Relaxed structures from a DFT study of interstitial P in Si2CN4 (Aea2)

They can include metastable forms and reference structures, such as a clean host or a free molecule. Learned potentials proposed many of the starting structures, and made any amorphous part.

A periodic cell (C24N96PSi48, charge +1), relaxed in r2SCAN with forces of up to 0.11 eV/Å left:
169
Lattice="0 -13.9259 0 0 0 -14.5487 10.9346 -6.963 -7.2743" pbc="T T T"
C 10.91 -20.801 -21.595
N 10.739 -8.07 -21.567
N 10.256 -17.003 -21.089
Si 7.681 -18.057 -19.413
Si 10.402 -16.699 -19.395
Si 8.718 -9.757 -19.381
C 8.192 -6.947 -19.153
N 10.78 -15.068 -19.096
C 10.932 -13.872 -19.088
N 8.318 -8.145 -19.116
N 8.064 -5.749 -19.127
N 8.889 -17.077 -18.662
N 7.519 -10.756 -18.652
N 10.239 -10.09 -18.628
Si 8.73 -16.758 -16.976
Si 7.681 -11.133 -16.98
Si 4.962 -9.805 -16.987
Si 6.005 -4.169 -16.994
Si 10.401 -9.773 -16.94
N 8.341 -15.145 -16.676
C 8.199 -13.949 -16.726
N 8.058 -12.753 -16.716
N 5.34 -8.184 -16.705
C 5.478 -6.987 -16.747
N 5.599 -5.787 -16.712
N 10.773 -8.157 -16.647
N 7.52 -17.75 -16.242
N 10.252 -17.116 -16.244
N 6.161 -10.789 -16.228
N 8.885 -10.161 -16.215
N 3.437 -10.146 -16.236
N 4.785 -3.196 -16.238
Si 7.682 -18.122 -14.569
Si 4.954 -16.805 -14.561
Si 10.414 -16.779 -14.564
Si 6.021 -11.17 -14.555
Si 0.521 -11.021 -14.571
Si 3.329 -9.835 -14.566
Si 2.147 -4.097 -14.557
Si 8.73 -9.826 -14.536
C 2.603 -7.016 -14.398
N 1.962 -5.926 -14.442
N 5.213 -15.168 -14.254
N 10.786 -15.159 -14.284
C 5.426 -13.981 -14.306
N 5.62 -12.791 -14.298
N 0.146 -12.646 -14.291
N 3.061 -8.102 -14.324
C 8.195 -7.016 -14.304
N 8.036 -5.822 -14.305
N 8.348 -8.211 -14.238
N 6.174 -17.746 -13.808
N 8.898 -17.154 -13.83
N 7.528 -10.82 -13.796
N 2.039 -10.66 -13.809
N 4.809 -10.185 -13.801
N 10.251 -10.185 -13.8
N 0.681 -3.681 -13.768
N 3.459 -3.355 -13.788
Si 8.737 -16.783 -12.161
Si 7.686 -11.155 -12.112
Si 2.201 -11.099 -12.143
Si 4.959 -9.814 -12.121
Si 10.406 -9.814 -12.135
Si 6.005 -4.164 -12.124
Si 0.523 -4.08 -12.082
Si 3.28 -2.842 -12.132
N 2.894 -15.132 -12.018
C 2.726 -13.937 -12.008
N 2.553 -12.744 -11.968
N 8.367 -15.153 -11.932
C 8.225 -13.959 -11.898
N 5.318 -8.182 -11.886
C 5.474 -6.986 -11.898
N 5.612 -5.788 -11.863
N 8.075 -12.764 -11.803
N 10.837 -8.215 -11.847
N 0.168 -5.712 -11.796
N 7.513 -17.722 -11.385
N 10.23 -17.194 -11.409
N 6.168 -10.778 -11.373
N 0.69 -10.724 -11.397
N 3.435 -10.166 -11.385
N 8.893 -10.152 -11.377
N 2.049 -3.76 -11.36
N 4.786 -3.182 -11.38
N 10.832 -15.029 -9.904
Si 10.426 -16.687 -9.777
Si 7.7 -18.026 -9.703
Si 4.944 -16.744 -9.701
Si 0.537 -11.109 -9.722
Si 6.008 -11.107 -9.692
Si 3.27 -9.79 -9.71
Si 8.722 -9.739 -9.716
Si 2.208 -4.149 -9.688
N 5.291 -15.112 -9.454
C 5.475 -13.921 -9.458
N 0.171 -12.736 -9.478
N 2.889 -8.165 -9.462
N 8.372 -8.11 -9.473
C 2.738 -6.97 -9.481
C 8.243 -6.91 -9.47
N 2.586 -5.775 -9.452
C 0.004 -0.002 -9.454
N 5.659 -12.731 -9.401
N 8.123 -5.712 -9.406
N 6.177 -17.692 -8.956
N 8.908 -17.006 -8.98
N 2.052 -10.762 -8.97
N 7.517 -10.703 -8.95
N 4.783 -10.139 -8.958
N 10.245 -10.092 -8.943
N 0.69 -3.798 -8.944
N 3.431 -3.185 -8.949
Si 8.724 -16.701 -7.292
Si 2.214 -11.131 -7.296
Si 7.663 -11.064 -7.279
Si 4.93 -9.774 -7.281
Si 10.376 -9.692 -7.267
Si 0.54 -4.184 -7.271
Si 6.015 -4.142 -7.284
Si 3.268 -2.836 -7.27
N 8.025 -12.701 -7.051
C 5.47 -6.959 -7.052
N 2.878 -15.145 -6.996
N 8.274 -15.097 -6.981
C 2.742 -13.948 -7.05
C 8.123 -13.902 -7.041
N 2.608 -12.751 -7.044
N 5.298 -8.151 -7.015
C 0.014 -7.003 -7.039
N 0.179 -5.809 -7.011
N 5.643 -5.766 -7.03
N 7.537 -17.707 -6.544
N 0.695 -10.796 -6.55
N 6.154 -10.734 -6.529
N 3.421 -10.154 -6.537
N 8.885 -10.108 -6.516
N 2.057 -3.823 -6.521
N 4.79 -3.182 -6.531
Si 4.938 -16.749 -4.858
Si 0.541 -11.155 -4.875
Si 6.005 -11.115 -4.86
Si 3.268 -9.802 -4.862
Si 2.216 -4.179 -4.846
N 5.302 -15.127 -4.575
C 5.47 -13.934 -4.622
N 0.225 -12.791 -4.609
N 5.64 -12.741 -4.606
N 2.898 -8.177 -4.596
C 2.744 -6.984 -4.593
C 0.055 -0.056 -4.623
N 2.602 -5.787 -4.518
N 6.158 -17.72 -4.115
N 2.049 -10.768 -4.114
N 4.784 -10.16 -4.107
N 0.674 -3.854 -4.105
N 3.415 -3.176 -4.105
Si 2.195 -11.099 -2.437
Si 0.514 -4.087 -2.432
Si 3.28 -2.802 -2.437
C 2.717 -13.918 -2.166
N 2.894 -15.112 -2.14
N 2.533 -12.727 -2.122
C 0.083 -7.081 -1.892
N 0.118 -5.735 -1.926
N 0.699 -10.665 -1.69
N 2.042 -3.776 -1.681
P 0.11 -6.247 -0.254

A periodic cell (C24N96PSi48, charge +3), relaxed in r2SCAN with forces of up to 0.10 eV/Å left:
169
Lattice="0 -13.9259 0 0 0 -14.5487 10.9346 -6.963 -7.2743" pbc="T T T"
C 10.91 -20.855 -21.559
N 10.713 -8.116 -21.516
N 10.258 -17.055 -21.075
N 8.028 -5.825 -19.551
Si 10.434 -16.722 -19.385
Si 8.765 -9.916 -19.361
Si 7.667 -18.019 -19.297
C 8.226 -7.022 -19.154
N 10.702 -15.1 -19.089
C 10.915 -13.914 -19.148
N 8.395 -8.177 -19.06
N 8.91 -17.137 -18.629
N 7.503 -10.78 -18.63
N 10.271 -10.159 -18.631
Si 4.935 -9.802 -16.965
Si 8.741 -16.746 -16.93
Si 7.667 -11.129 -16.937
Si 10.422 -9.801 -16.945
Si 5.984 -4.159 -16.93
C 5.475 -6.984 -16.75
N 8.329 -15.14 -16.716
C 8.192 -13.943 -16.73
N 8.049 -12.749 -16.699
N 5.349 -8.179 -16.734
N 10.78 -8.17 -16.716
N 5.626 -5.786 -16.738
N 7.524 -17.75 -16.234
N 10.26 -17.109 -16.226
N 6.149 -10.769 -16.218
N 3.417 -10.131 -16.225
N 8.891 -10.146 -16.226
N 4.782 -3.166 -16.227
Si 0.55 -11.081 -14.557
Si 2.211 -4.144 -14.552
Si 7.677 -18.089 -14.54
Si 4.942 -16.732 -14.544
Si 10.415 -16.749 -14.547
Si 5.993 -11.113 -14.535
Si 3.27 -9.768 -14.548
Si 8.736 -9.786 -14.544
N 5.322 -15.119 -14.265
N 10.806 -15.136 -14.273
C 5.466 -13.923 -14.291
N 5.61 -12.728 -14.254
N 2.872 -8.155 -14.272
N 8.37 -8.164 -14.278
C 2.718 -6.96 -14.303
C 8.212 -6.971 -14.297
N 2.557 -5.766 -14.272
N 8.055 -5.776 -14.26
N 0.061 -12.683 -14.247
N 6.154 -17.723 -13.813
N 8.889 -17.095 -13.817
N 2.052 -10.752 -13.804
N 7.517 -10.755 -13.804
N 10.255 -10.152 -13.806
N 4.784 -10.123 -13.8
N 0.697 -3.758 -13.794
N 3.425 -3.173 -13.806
Si 8.742 -16.717 -12.149
Si 2.216 -11.115 -12.128
Si 7.673 -11.108 -12.132
Si 4.936 -9.766 -12.127
Si 10.412 -9.78 -12.136
Si 0.569 -4.147 -12.123
Si 5.996 -4.146 -12.139
Si 3.269 -2.81 -12.136
C 2.728 -13.929 -11.879
C 8.198 -13.916 -11.876
N 2.566 -12.736 -11.853
N 10.781 -8.16 -11.857
C 5.468 -6.952 -11.862
C 10.929 -6.964 -11.876
N 0.173 -5.765 -11.874
N 2.879 -15.125 -11.841
N 8.351 -15.112 -11.846
N 8.044 -12.723 -11.833
N 5.305 -8.145 -11.833
N 5.64 -5.758 -11.808
N 7.524 -17.703 -11.4
N 10.253 -17.082 -11.387
N 0.694 -10.744 -11.382
N 6.16 -10.733 -11.378
N 3.422 -10.137 -11.377
N 8.894 -10.135 -11.383
N 2.071 -3.796 -11.37
N 4.79 -3.158 -11.39
Si 7.68 -18.017 -9.746
Si 4.916 -16.695 -9.734
Si 10.429 -16.704 -9.726
Si 0.537 -11.118 -9.704
Si 6.014 -11.098 -9.717
Si 3.254 -9.785 -9.707
Si 8.745 -9.771 -9.725
Si 2.219 -4.157 -9.697
N 0.136 -12.74 -9.468
N 8.339 -8.098 -9.549
C 8.194 -6.913 -9.524
C 0.002 -0.012 -9.475
N 5.337 -15.102 -9.417
N 10.755 -15.087 -9.395
C 5.5 -13.907 -9.446
C 10.905 -13.888 -9.435
N 5.676 -12.717 -9.395
N 2.914 -8.161 -9.397
C 2.764 -6.966 -9.438
N 2.642 -5.765 -9.396
N 8.028 -5.713 -9.313
N 6.15 -17.688 -8.973
N 8.892 -17.063 -8.967
N 2.049 -10.763 -8.953
N 4.782 -10.146 -8.957
N 7.52 -10.701 -8.94
N 10.248 -10.084 -8.942
N 0.705 -3.808 -8.944
N 3.433 -3.167 -8.948
Si 8.806 -16.663 -7.321
Si 2.185 -11.129 -7.278
Si 7.676 -11.113 -7.284
Si 4.894 -9.893 -7.288
Si 10.418 -9.764 -7.263
Si 0.537 -4.165 -7.268
Si 5.948 -4.107 -7.347
Si 3.247 -2.814 -7.279
N 5.256 -8.139 -7.062
C 5.646 -7.036 -7.09
N 3.011 -15.117 -6.951
C 8.075 -13.976 -6.997
C 2.793 -13.93 -7.012
N 8.008 -12.778 -7.04
N 2.599 -12.743 -7.009
C 0.026 -6.978 -7.024
N 6.199 -5.882 -7.032
N 0.189 -5.785 -6.987
N 8.117 -15.196 -6.893
P 7.995 -5.776 -6.836
N 7.619 -17.926 -6.589
N 0.682 -10.776 -6.526
N 6.17 -10.725 -6.512
N 3.408 -10.149 -6.519
N 8.889 -10.146 -6.502
N 2.053 -3.78 -6.519
N 4.775 -3.28 -6.505
Si 4.916 -16.764 -4.827
Si 0.525 -11.12 -4.847
Si 5.983 -11.13 -4.833
Si 3.255 -9.791 -4.834
Si 2.194 -4.149 -4.842
N 5.383 -15.164 -4.653
C 5.492 -13.961 -4.664
N 5.621 -12.765 -4.639
N 2.928 -8.156 -4.599
C 2.752 -6.963 -4.62
N 2.608 -5.767 -4.597
N 0.136 -12.731 -4.549
N 6.149 -17.751 -4.096
N 2.039 -10.752 -4.097
N 4.779 -10.156 -4.1
N 0.686 -3.787 -4.097
N 3.419 -3.179 -4.093
Si 2.202 -11.105 -2.42
Si 0.527 -4.121 -2.419
Si 3.258 -2.805 -2.415
N 2.892 -15.11 -2.162
C 2.726 -13.917 -2.175
N 2.555 -12.725 -2.126
N 0.105 -5.73 -2.126
N 0.68 -10.73 -1.68
N 2.043 -3.777 -1.675

A periodic cell (C24N96PSi48, charge -2, atomic moments summing to 0.5 μB), relaxed in r2SCAN:
169
Lattice="0 -13.9259 0 0 0 -14.5487 10.9346 -6.963 -7.2743" pbc="T T T"
N 10.836 -8.169 -21.577
N 10.243 -17.135 -21.07
Si 7.661 -18.026 -19.419
Si 10.402 -16.737 -19.416
Si 8.719 -9.75 -19.411
C 8.23 -6.92 -19.17
N 8.072 -5.725 -19.162
N 10.827 -15.129 -19.109
N 8.399 -8.113 -19.112
N 8.889 -17.076 -18.65
N 10.245 -10.13 -18.66
N 7.518 -10.707 -18.648
Si 8.728 -16.725 -16.981
Si 7.675 -11.104 -16.997
Si 4.949 -9.803 -17
Si 10.399 -9.778 -16.986
Si 5.999 -4.143 -16.996
C 5.482 -6.974 -16.753
N 8.369 -15.105 -16.681
C 8.223 -13.908 -16.725
N 8.112 -12.709 -16.679
N 5.313 -8.168 -16.727
N 10.79 -8.153 -16.712
N 5.653 -5.78 -16.713
N 7.513 -17.703 -16.232
N 10.245 -17.103 -16.229
N 6.17 -10.743 -16.222
N 3.43 -10.151 -16.236
N 8.89 -10.124 -16.228
N 4.771 -3.205 -16.223
Si 7.668 -18.066 -14.562
Si 4.93 -16.757 -14.561
Si 10.405 -16.753 -14.554
Si 0.524 -11.105 -14.553
Si 6.008 -11.115 -14.56
Si 3.27 -9.789 -14.564
Si 8.735 -9.784 -14.556
Si 2.189 -4.148 -14.562
N 5.314 -15.132 -14.288
N 10.777 -15.127 -14.284
C 0.047 -13.937 -14.331
C 5.474 -13.937 -14.324
C 10.927 -13.931 -14.323
N 0.205 -12.743 -14.298
N 5.637 -12.743 -14.285
N 2.912 -8.159 -14.296
N 8.361 -8.157 -14.275
C 2.744 -6.966 -14.325
C 8.203 -6.963 -14.317
N 2.588 -5.771 -14.29
N 8.047 -5.767 -14.294
N 6.156 -17.717 -13.805
N 8.89 -17.111 -13.804
N 2.05 -10.743 -13.806
N 7.519 -10.75 -13.804
N 4.782 -10.156 -13.808
N 10.247 -10.146 -13.802
N 0.677 -3.797 -13.807
N 3.412 -3.184 -13.814
Si 8.737 -16.753 -12.126
Si 2.2 -11.107 -12.132
Si 7.675 -11.101 -12.127
Si 4.937 -9.792 -12.136
Si 10.407 -9.794 -12.123
Si 0.514 -4.151 -12.132
Si 6.005 -4.152 -12.131
Si 3.256 -2.835 -12.141
N 2.91 -15.126 -11.88
N 8.386 -15.118 -11.879
C 2.741 -13.933 -11.911
C 8.212 -13.926 -11.901
N 2.575 -12.739 -11.883
N 8.041 -12.732 -11.875
N 5.304 -8.165 -11.88
N 10.785 -8.168 -11.867
C 0.017 -6.968 -11.882
C 5.483 -6.975 -11.908
N 5.665 -5.786 -11.878
N 0.181 -5.774 -11.833
N 7.507 -17.697 -11.37
N 10.246 -17.129 -11.383
N 0.687 -10.753 -11.38
N 6.169 -10.725 -11.385
N 3.426 -10.148 -11.378
N 8.892 -10.141 -11.374
N 2.03 -3.774 -11.38
N 4.752 -3.241 -11.392
Si 7.677 -18.035 -9.679
Si 4.933 -16.736 -9.734
Si 10.408 -16.741 -9.705
N 5.309 -15.097 -9.727
C 5.432 -13.902 -9.655
Si 0.535 -11.097 -9.706
Si 6.003 -11.089 -9.704
Si 3.276 -9.774 -9.7
Si 8.72 -9.787 -9.69
Si 2.205 -4.125 -9.706
N 5.542 -12.705 -9.572
N 10.856 -15.127 -9.544
C 0.012 -13.921 -9.466
N 2.894 -8.143 -9.458
N 8.356 -8.144 -9.456
C 2.743 -6.947 -9.479
C 8.192 -6.948 -9.472
N 0.171 -12.726 -9.431
N 2.594 -5.751 -9.441
N 8.027 -5.753 -9.439
N 8.897 -17.07 -8.952
N 7.509 -10.756 -8.951
N 2.049 -10.733 -8.955
N 4.787 -10.12 -8.95
N 10.246 -10.133 -8.96
N 0.686 -3.782 -8.956
N 3.421 -3.149 -8.959
N 6.152 -17.665 -8.947
Si 8.74 -16.595 -7.266
Si 7.706 -11.176 -7.25
Si 2.217 -11.107 -7.281
Si 4.971 -9.784 -7.26
Si 10.389 -9.783 -7.277
Si 0.53 -4.147 -7.281
Si 6 -4.098 -7.26
Si 3.259 -2.821 -7.267
N 8.679 -14.969 -7.052
C 5.489 -6.944 -7.053
N 2.795 -15.139 -7.011
C 2.699 -13.937 -7.05
N 2.57 -12.738 -7.04
N 8.317 -12.688 -6.995
N 5.312 -8.139 -7.018
N 0.142 -5.773 -7.028
N 5.665 -5.75 -7.037
C 7.893 -13.927 -6.918
P 6.067 -14.211 -6.751
N 7.512 -17.638 -6.534
N 0.694 -10.752 -6.533
N 6.165 -10.76 -6.527
N 3.43 -10.141 -6.535
N 8.867 -10.059 -6.541
N 2.042 -3.808 -6.532
N 4.746 -3.193 -6.504
C 5.66 -13.968 -4.961
Si 0.541 -11.114 -4.856
Si 3.293 -9.805 -4.851
Si 4.947 -16.64 -4.824
Si 6.013 -11.222 -4.849
Si 2.215 -4.155 -4.85
N 0.171 -12.743 -4.606
N 2.901 -8.178 -4.586
C 2.737 -6.984 -4.621
N 2.569 -5.79 -4.598
C 0.013 -0.012 -4.627
N 5.239 -15.072 -4.37
N 5.7 -12.784 -4.397
N 6.146 -17.713 -4.112
N 2.053 -10.762 -4.108
N 4.799 -10.163 -4.116
N 0.686 -3.801 -4.108
N 3.416 -3.189 -4.101
Si 2.208 -11.121 -2.429
Si 0.526 -4.149 -2.426
Si 3.266 -2.813 -2.438
C 2.728 -13.937 -2.171
C 0.027 -6.966 -2.222
N 0.17 -5.771 -2.156
N 2.854 -15.134 -2.108
N 2.566 -12.743 -2.148
N 0.691 -10.751 -1.682
N 2.043 -3.79 -1.684

A periodic cell (C24N96PSi48, atomic moments summing to 0.5 μB), relaxed in r2SCAN:
169
Lattice="0 -13.9259 0 0 0 -14.5487 10.9346 -6.963 -7.2743" pbc="T T T"
N 10.739 -8.164 -21.563
C 10.911 -6.967 -21.603
N 10.238 -17.079 -21.085
Si 7.663 -18.099 -19.405
Si 10.387 -16.74 -19.401
Si 8.732 -9.822 -19.397
N 8.344 -8.191 -19.18
C 8.19 -6.995 -19.185
N 10.74 -15.109 -19.116
N 8.035 -5.8 -19.135
N 8.878 -17.126 -18.656
N 7.507 -10.778 -18.644
N 10.249 -10.159 -18.642
Si 8.724 -16.773 -16.977
Si 7.666 -11.131 -16.966
Si 4.931 -9.79 -16.975
Si 10.406 -9.804 -16.962
Si 5.989 -4.159 -16.978
C 10.933 -6.982 -16.751
N 8.344 -15.148 -16.711
C 8.184 -13.954 -16.735
N 8.023 -12.759 -16.701
N 5.317 -8.167 -16.72
N 10.77 -8.176 -16.706
C 5.46 -6.971 -16.74
N 5.604 -5.776 -16.697
N 7.509 -17.748 -16.235
N 10.242 -17.13 -16.238
N 6.151 -10.757 -16.223
N 8.893 -10.172 -16.214
N 3.413 -10.131 -16.228
N 4.788 -3.17 -16.226
Si 7.659 -18.108 -14.561
Si 10.402 -16.79 -14.558
Si 0.515 -11.094 -14.567
Si 3.269 -9.768 -14.553
Si 4.959 -16.737 -14.55
Si 5.997 -11.11 -14.546
Si 8.743 -9.82 -14.535
Si 2.252 -4.12 -14.528
N 10.793 -15.171 -14.286
N 5.37 -15.125 -14.286
C 5.493 -13.927 -14.309
N 0.143 -12.734 -14.314
N 5.619 -12.73 -14.271
N 8.393 -8.189 -14.269
N 2.938 -8.129 -14.273
C 8.209 -6.999 -14.309
C 2.837 -6.928 -14.294
N 8.027 -5.807 -14.287
N 2.735 -5.723 -14.259
N 6.148 -17.74 -13.803
N 8.878 -17.141 -13.829
N 7.513 -10.772 -13.791
N 2.033 -10.724 -13.814
N 10.253 -10.206 -13.787
N 4.78 -10.141 -13.8
N 0.719 -3.789 -13.779
N 3.438 -3.119 -13.792
Si 8.73 -16.805 -12.152
Si 7.669 -11.154 -12.118
Si 2.198 -11.089 -12.14
Si 10.412 -9.866 -12.108
Si 4.941 -9.789 -12.124
Si 5.985 -4.157 -12.122
Si 0.557 -4.148 -12.097
Si 3.278 -2.789 -12.111
N 8.37 -15.171 -11.9
C 8.209 -13.977 -11.905
C 2.737 -13.905 -11.883
N 8.037 -12.781 -11.856
N 2.57 -12.712 -11.878
N 5.321 -8.169 -11.851
C 5.458 -6.971 -11.878
N 2.902 -15.097 -11.825
N 10.857 -8.264 -11.827
C 0.014 -6.959 -11.817
N 0.219 -5.771 -11.75
N 5.595 -5.775 -11.841
N 7.499 -17.735 -11.382
N 10.2 -17.274 -11.403
N 6.155 -10.765 -11.378
N 0.681 -10.742 -11.392
N 8.889 -10.186 -11.363
N 3.419 -10.133 -11.384
N 2.065 -3.763 -11.361
N 4.788 -3.165 -11.369
N 10.876 -15.093 -10.021
Si 10.417 -16.719 -9.785
Si 7.69 -18.064 -9.704
Si 4.95 -16.747 -9.69
Si 0.528 -11.122 -9.719
Si 5.99 -11.11 -9.702
Si 3.257 -9.787 -9.707
Si 8.741 -9.798 -9.693
Si 2.22 -4.149 -9.691
C 5.46 -13.927 -9.455
N 0.161 -12.751 -9.465
C 2.736 -6.969 -9.464
C 8.245 -6.96 -9.46
N 5.318 -15.123 -9.409
N 5.6 -12.73 -9.44
N 2.872 -8.167 -9.436
N 8.407 -8.158 -9.437
N 2.598 -5.773 -9.434
N 8.09 -5.763 -9.424
C 10.903 -14.141 -9.201
N 8.897 -17.051 -8.971
N 2.042 -10.764 -8.968
N 4.774 -10.138 -8.955
N 6.17 -17.718 -8.949
N 7.507 -10.752 -8.944
N 10.254 -10.19 -8.94
N 0.701 -3.799 -8.94
N 3.437 -3.188 -8.938
P 10.742 -13.446 -7.593
Si 8.714 -16.748 -7.284
Si 2.197 -11.139 -7.296
Si 7.628 -11.124 -7.27
Si 4.908 -9.772 -7.277
Si 10.41 -9.807 -7.265
Si 0.547 -4.192 -7.269
Si 5.998 -4.149 -7.276
Si 3.267 -2.84 -7.26
N 2.87 -15.151 -6.988
C 2.731 -13.955 -7.045
C 7.998 -13.972 -7.004
N 2.591 -12.759 -7.043
N 7.749 -12.794 -7.008
N 5.241 -8.141 -7.021
C 0.023 -7.015 -7.04
C 5.416 -6.951 -7.048
N 0.191 -5.821 -7.019
N 5.583 -5.759 -7.015
N 8.254 -15.151 -6.939
N 7.525 -17.757 -6.538
N 0.677 -10.814 -6.547
N 6.144 -10.693 -6.512
N 3.402 -10.167 -6.533
N 8.905 -10.232 -6.517
N 2.059 -3.826 -6.508
N 4.791 -3.168 -6.52
Si 0.529 -11.192 -4.873
Si 3.248 -9.809 -4.857
Si 4.936 -16.747 -4.843
Si 5.984 -11.107 -4.85
Si 2.221 -4.191 -4.83
C 5.451 -13.93 -4.615
N 0.263 -12.843 -4.623
N 5.588 -12.734 -4.626
N 2.904 -8.181 -4.609
C 2.764 -6.989 -4.598
C 0.082 -0.106 -4.618
N 5.311 -15.127 -4.545
N 2.649 -5.789 -4.53
N 6.148 -17.731 -4.106
N 2.03 -10.774 -4.111
N 4.763 -10.157 -4.096
N 0.681 -3.902 -4.084
N 3.414 -3.176 -4.097
Si 2.188 -11.096 -2.427
Si 0.559 -4.19 -2.398
Si 3.272 -2.804 -2.422
N 2.899 -15.106 -2.15
C 2.729 -13.912 -2.174
N 2.557 -12.719 -2.133
N 0.249 -5.836 -1.921
N 0.68 -10.708 -1.682
N 2.062 -3.772 -1.656

A periodic cell (C24N96PSi48, charge +2, atomic moments summing to 0.6 μB), relaxed in r2SCAN:
169
Lattice="0 -13.9259 0 0 0 -14.5487 10.9346 -6.963 -7.2743" pbc="T T T"
N 10.889 -8.131 -21.574
N 10.246 -17.056 -21.075
N 8.051 -5.797 -19.664
Si 7.664 -17.945 -19.405
Si 10.43 -16.734 -19.39
Si 8.765 -9.818 -19.354
C 8.239 -6.963 -19.177
N 10.743 -15.114 -19.086
C 10.915 -13.922 -19.134
N 8.421 -8.106 -18.946
N 7.505 -10.729 -18.65
N 8.919 -17.146 -18.623
N 10.27 -10.136 -18.639
Si 7.665 -11.122 -16.967
Si 4.927 -9.808 -16.972
Si 10.419 -9.802 -16.951
Si 5.998 -4.162 -16.958
Si 8.742 -16.756 -16.943
C 8.194 -13.942 -16.762
N 8.042 -12.748 -16.752
C 5.481 -6.991 -16.763
N 5.66 -5.798 -16.758
N 8.341 -15.138 -16.727
N 5.325 -8.184 -16.738
N 10.792 -8.178 -16.689
N 7.521 -17.741 -16.231
N 10.26 -17.115 -16.227
N 6.148 -10.774 -16.231
N 8.887 -10.151 -16.234
N 3.411 -10.147 -16.23
N 4.779 -3.193 -16.235
Si 4.931 -16.748 -14.557
Si 0.53 -11.073 -14.553
Si 3.265 -9.778 -14.554
Si 8.727 -9.796 -14.553
Si 2.197 -4.153 -14.554
Si 7.668 -18.09 -14.546
Si 10.412 -16.766 -14.549
Si 5.988 -11.121 -14.549
N 10.807 -15.153 -14.269
N 5.309 -15.129 -14.29
C 0.059 -13.895 -14.308
C 5.457 -13.934 -14.313
N 5.604 -12.738 -14.277
N 2.881 -8.16 -14.285
N 8.36 -8.172 -14.286
C 2.723 -6.966 -14.313
C 8.2 -6.978 -14.306
N 2.563 -5.772 -14.279
N 8.041 -5.784 -14.27
N 0.096 -12.688 -14.24
N 6.146 -17.725 -13.816
N 8.887 -17.11 -13.819
N 7.508 -10.764 -13.813
N 2.044 -10.747 -13.808
N 10.247 -10.166 -13.822
N 4.78 -10.134 -13.806
N 0.673 -3.79 -13.803
N 3.413 -3.179 -13.812
Si 8.738 -16.73 -12.152
Si 10.412 -9.803 -12.152
Si 2.21 -11.117 -12.136
Si 7.664 -11.116 -12.139
Si 4.934 -9.768 -12.133
Si 0.546 -4.155 -12.127
Si 5.988 -4.137 -12.139
Si 3.257 -2.816 -12.141
N 2.863 -15.129 -11.853
N 8.37 -15.116 -11.866
C 2.722 -13.933 -11.891
C 8.194 -13.924 -11.89
N 2.573 -12.738 -11.864
N 10.79 -8.182 -11.885
N 5.292 -8.142 -11.851
C 5.453 -6.948 -11.877
N 8.014 -12.735 -11.845
N 0.14 -5.766 -11.843
N 5.619 -5.753 -11.827
N 7.507 -17.684 -11.402
N 10.243 -17.109 -11.391
N 0.695 -10.756 -11.382
N 6.157 -10.729 -11.378
N 8.902 -10.166 -11.4
N 3.418 -10.14 -11.385
N 2.057 -3.804 -11.384
N 4.779 -3.153 -11.393
Si 7.676 -18.006 -9.742
Si 4.914 -16.693 -9.73
Si 10.415 -16.723 -9.727
Si 0.534 -11.125 -9.707
Si 6.009 -11.074 -9.707
Si 3.243 -9.786 -9.718
Si 8.754 -9.762 -9.75
Si 2.213 -4.158 -9.71
N 8.4 -8.098 -9.634
C 8.217 -6.915 -9.633
C 10.924 -13.908 -9.465
N 0.135 -12.747 -9.462
C 2.74 -6.97 -9.456
N 8.023 -5.726 -9.46
C 0.006 -0.02 -9.461
N 5.305 -15.083 -9.424
N 10.792 -15.106 -9.447
C 5.489 -13.89 -9.443
N 5.681 -12.7 -9.387
N 2.87 -8.168 -9.418
N 2.631 -5.769 -9.413
N 6.15 -17.672 -8.977
N 8.886 -17.054 -8.963
N 2.049 -10.774 -8.957
N 4.771 -10.115 -8.96
N 0.696 -3.823 -8.958
N 3.418 -3.164 -8.963
N 7.507 -10.639 -8.947
N 10.243 -10.106 -8.949
Si 8.778 -16.612 -7.308
Si 2.188 -11.137 -7.281
Si 7.684 -10.991 -7.281
Si 4.874 -9.81 -7.294
Si 10.434 -9.742 -7.276
Si 0.526 -4.179 -7.283
Si 6.028 -4.026 -7.317
Si 3.237 -2.837 -7.287
N 5.16 -8.05 -7.088
C 5.602 -6.96 -7.109
N 6.226 -5.842 -7.069
N 2.969 -15.133 -6.969
N 8.412 -14.995 -7.041
C 2.778 -13.942 -7.021
C 8.244 -13.799 -7.049
N 2.607 -12.75 -7.008
N 8.078 -12.607 -6.992
C 0.018 -6.995 -7.031
N 0.171 -5.8 -7.005
P 8.004 -6.152 -6.91
N 7.51 -17.546 -6.527
N 0.68 -10.792 -6.53
N 6.169 -10.617 -6.519
N 3.396 -10.141 -6.525
N 8.886 -10 -6.506
N 2.035 -3.799 -6.53
N 4.74 -3.294 -6.518
Si 4.921 -16.763 -4.851
Si 0.519 -11.136 -4.851
Si 5.992 -11.098 -4.862
Si 2.198 -4.156 -4.852
Si 3.243 -9.8 -4.837
N 5.363 -15.144 -4.696
C 5.503 -13.943 -4.72
N 5.661 -12.747 -4.712
N 0.14 -12.753 -4.562
N 2.911 -8.167 -4.591
C 2.746 -6.973 -4.619
N 2.609 -5.775 -4.602
C 0 -0.023 -4.62
N 6.158 -17.737 -4.104
N 2.033 -10.769 -4.1
N 4.766 -10.167 -4.103
N 0.688 -3.799 -4.106
N 3.42 -3.182 -4.104
Si 2.19 -11.118 -2.421
Si 0.523 -4.136 -2.427
Si 3.26 -2.822 -2.425
N 2.909 -15.121 -2.172
C 2.73 -13.93 -2.183
N 2.551 -12.739 -2.133
N 0.119 -5.748 -2.142
N 0.672 -10.744 -1.681
N 2.038 -3.784 -1.679
